hexagonal zinc telluride (P6₃mc, hexagonal), pressurized to 1.5 GPa / HSE06@PBE / theoretical band gap: 2.38 eV; vs observed: ZnTe (P63mc): band gap 2.3 eV (nanostructure, micro-photoluminescence of single nanowires at room temperature)
BN (boron nitride) (F4̄3m, cubic) / PBE / hole mass (harmonic mean over directions): 0.523 m_e / shear modulus (Hill average): 381.6 GPa / Young's modulus (Hill average): 852.8 GPa / elastic constant C11: 779.5 GPa / elastic constant C12: 167.5 GPa / elastic constant C44: 442.2 GPa; vs observed: shear modulus 405 GPa (cubic, polycrystal, 298 K), Young's modulus 900 GPa (cubic, polycrystal, 298 K, binderless sintered, grain size 2-12 um), C11 820 GPa, C12 190 GPa (cubic (c-BN)), C44 480 GPa (cubic)
half-Heusler lithium zinc arsenide, pressurized to 16 GPa / PBEsol / lattice constant a: 5.550 Å / density: 5.722 g/cm³ / mean distance to the nearest neighbour: 2.403 Å / shortest distance from Zn to its first shell of neighbours: 2.403 Å / longest distance from Zn to its first shell of neighbours: 2.403 Å / change in volume: -16.26 %; vs observed: LiZnAs (fluorite, F-43m) at ambient pressure: a = 5.924 Å; LiZnAs (zincblende, F-43m) at ambient pressure: density 4.58 g/cm³
Al₂GaP₂As (I4̄m2, tetragonal) / PBEsol / density: 3.412 g/cm³ / mean distance to the nearest neighbour: 2.384 Å / lattice constant a: 3.908 Å / lattice constant c: 16.60 Å / mean distance from the Al site to its 4 nearest neighbours: 2.405 Å